Crystal & Space group & System & Functional & Remark & Result & measured \\
\hline
lithium hydride & Fm-3m & - & r2SCAN & - & calculated energy band gap 3.6 eV & - \\
PbGe7 & P3m1 & - & PBE & without LO-TO splitting & highest phonon wavenumber at q = 0 (without LO–TO splitting) 256 1/cm & - \\
RuPt2NiSi2 & R-3m & at 10 gigapascals & LDA & - & cell volume per atom 13 Å^3/atom & - \\
TiC & P-6m2 & - & PBE & - & density 4.599 g/cm3; mean NN distance 2.214 angstrom; cell length a 3.042 angstrom; cell length c 2.698 angstrom; mean distance between the titanium site and the 6 closest atoms 2.214 angstrom & TiC (cubic, Fm-3m): density = 4.9 g/cm³ \\
Zr3Si3N8 & R3 & keeping the Zr3Ge3N8 lattice & HSE06@PBE & - & calculated energy band gap 3.0 eV & - \\
PtSi4C4Sn & R3m & - & rev-vdW-DF2 & doubtful: the gap is so narrow that the bands may be inverted & average electron effective mass 1.00 m_0 & - \\
hexagonal cadmium selenide & - & - & Stillinger-Weber (force field) & - & Voigt–Reuss–Hill shear modulus 31.29 GPa; Hill-averaged Young's modulus 78.57 GPa; energy relative to zinc blende 0.00 meV atom⁻¹ & shear modulus = 15 GPa (polycrystal, 298 K), Young's modulus = 42 GPa \\
rutile TiO2 & P42/mnm & -0.5% biaxial strain in the (001) plane & GFN1-xTB (tight binding) & without LO-TO splitting & highest phonon wavenumber at q = 0 (without LO–TO splitting) 679 1/cm & unstrained TiO2 (P42/mnm): highest zone-centre phonon = 828 cm⁻¹ (300 K, polarised Raman) \\
ZrTa2Mo & P2/m & at 10 GPa & LDA & - & calculated energy band gap 0.0 eV & - \\
In8Te2Se3S3 & P3m1 & -0.8% uniaxial strain along [1-100] & PET-MAD-S 1.6+D3(BJ) (machine-learned potential) & - & E_strain 0.336 meV atom⁻¹; tension-positive uniaxial stress -0.454 GPa & - \\
magnesium titanate & C2/m & - & PBEsol & doubtful & average electron effective mass 1.57 m_0 & - \\
FeHI & P6_3/mmc & - & PBE & not the ground state; doubtful & magnetic moment 1.0 μB per atom & - \\